Simulation summary

A15 Ta₃Au (+3% isotropic strain within the (110) plane) was studied in SevenNet-0 (machine-learned potential), where its volume per atom equals 18.4 A^3/atom. In experiments on unstrained Ta3Au (Pm-3n), the volume is 17.78 Å³/atom (diffraction).
Within rev-vdW-DF2, Ge2SbGaTe5 (P3m1) is found to have a volume per atom of 28.3 A^3/atom.
Within PBE, YFe₆Ga₂Ge₄ (Cmcm) is found to have a highest spin magnetic moment among all atomic sites of 1.730 μ_B.
Within PBE, HfW₃O₈ (C2/m) is found to have an E_form of -2.13 eV atom⁻¹.
CoAgSi₂ (Pmn2₁) was studied in PBEsol, where its density of states N(E) averaged over approximately EF ± 0.2 eV equals 0.399 states/eV per atom.
Within GW (G0W0@PBE), löllingite-type RuAs₂ (uniaxial strain ε = +0.75% along [010]) is found to have a computed band gap of 0.79 eV. In the lab, unstrained RuAs2 (Pnnm) shows an optical gap of 0.8 eV (powder, 295 K, approximate, diffuse reflectance).
Within MACE-MPA-0 (machine-learned potential), ordered MgS₀.₂Te₀.₈ (R3m) is found to have an incompressibility of 41 GPa.
A nanosheet of ordered ZrSe₁.₅S₁.₅ (isotropic in-plane strain of +1%) was studied in PBE (remark: doubtful), where its conduction band minimum below the vacuum level equals 4.68 eV.
Within PBEsol, NaLiNb2O6 (R3) (-1.6% uniaxial strain along [0001]) is found to have a computed smallest direct gap of 3.138 eV.
Zn₂SnO₄ (I-42d) was studied in HSE06@PBE, where its computed band gap equals 2.61 eV.
Within GW (G0W0@PBE), cubic BaTiO3 (Pm-3m) (-1% uniaxial strain along [001]) is found to have a computed smallest direct gap of 3.155 eV. When unstrained BaTiO3 (Pm-3m) is measured, the band gap is 3.41 eV (thermal gap from high-temperature equilibrium conductivity (above 600 C), conductivity minimum vs PO2).
Ca₆SnO₈ (Fm-3m) was studied in SevenNet-0 (machine-learned potential) (remark: without LO-TO splitting), where its highest phonon wavenumber at q = 0 (without LO–TO splitting) equals 502 cm^-1.
Sb2SSeI2 (P21/m) (-0.8% uniaxial strain along [001]) was studied in PBE+D3(BJ), where its computed band gap equals 1.34 eV.
Within LAK, NiCu (P-6m2) (remark: doubtful: the k-mesh, or the interpolation on it, may be too coarse) is found to have a density of states N(E) averaged over approximately EF ± 0.2 eV of 0.759 states/eV per atom and an average Fermi velocity of 3.801 10⁵ m/s.
WP2 (Cmc21) (+1.2% biaxial strain in the (001) plane) was studied in PBE, where its volume per atom equals 15.1 A^3/atom. Experimentally, unstrained WP2 (Cmc21) has a volume of 14.64 Å³/atom (diffraction).
NbSnS2Se2 (P2/m) was studied in LDA, where its density of states N(E) averaged over approximately EF ± 0.2 eV equals 0.461 states/eV per atom.
Within PW91, WNbC₂ (Pmm2) is found to have a computed band gap of 0.00 eV.
Within r2SCAN, Zr3Ge2SiN8 (Pm) is found to have a me* of 0.56 mₑ.
LiInSeTe (I2₁2₁2₁) was studied in PBE, where its cell parameter a equals 6.187 Å, its lattice parameter b equals 6.378 Å, its c lattice constant equals 12.30 Å, its calculated density equals 4.492 g/cc, its average nearest-neighbor distance equals 2.653 Å and its shortest Li–X distance (X in the first shell) equals 2.592 Å.
ordered Ga₀.₅Al₀.₅P (P3m1) (at a pressure of 2 GPa) was studied in PBE+D3(BJ), where its volume per atom equals 19.9 A^3/atom.
ordered As₂Se₀.₅S₀.₅ (P3m1) was studied in LDA, where its density of states N(E) averaged over approximately EF ± 0.4 eV equals 0.389 states/eV per atom.
A sheet of ReSeTe was studied in PBE, where its work function Φ equals 4.10 eV.
tetragonal rutile SnO₂ was studied in PBE, where its volume per atom equals 12.8 A^3/atom. In the lab, SnO2 (P42/mnm) shows a volume of 11.92 Å³/atom (diffraction).
Within WC, HfSiO₄ (P-42₁m) is found to have a computed band gap of 3.07 eV. Measurements on HfSiO4 (amorphous) find a band gap of 6.0 eV.
CaMgGe (F-43m) (-2% isotropic strain within the (111) plane) was studied in PBE+D3, where its computed band gap equals 0.80 eV.
Within PET-OMat-S (machine-learned potential), In₅Sn (C2/m) ((010) biaxial strain, ε∥ = +1.5%, ε⊥ = 0) is found to have an E_strained − E_unstrained of 3.164 meV per atom and an average in-plane stress (σxx + σyy)/2 (tensile > 0) of 1.153 GPa.
Within PBEsol+D3, ordered Ge₀.₅Si₀.₅O₂ (Cmmm) (at a pressure of 6 GPa) is found to have a computed band gap of 2.99 eV.
Ag₅CuIn₂ (Pmm2) was studied in PET-MAD-S 1.6 (machine-learned potential), where its incompressibility equals 82 GPa.
Within r2SCAN, body-centered cubic Nb is found to have a density of states N(E) averaged over approximately EF ± 0.2 eV of 1.462 states/eV per atom, an average Fermi velocity of 5.797 10⁵ m/s, a ħω_p (directional average) of 9.256 eV and a ⟨ρλ⟩ (orientational average) of 3.986 10⁻¹⁶ Ω m². When Nb (Im-3m) is measured, the plasma energy is 7.21 eV (from infrared Drude fit, optical) and the product of resistivity and mean free path is 3.7 10⁻¹⁶ Ω m² (the empirical constant of Goodman and Kuhn).
Within PBE, Y2Sc3GaN6 (C2/m) is found to have a volume per atom of 12.4 A^3/atom.
In₅AlP₄As₂ (P3m1) (-3% isotropic strain within the (0001) plane) was studied in r2SCAN, where its E_strained − E_unstrained equals 22.29 meV per atom and its average in-plane stress (σxx + σyy)/2 (tensile > 0) equals -4.819 GPa.
MoRu (Pm-3m) was studied in PET-OMat-S (machine-learned potential), where its E_form equals 0.34 eV atom⁻¹.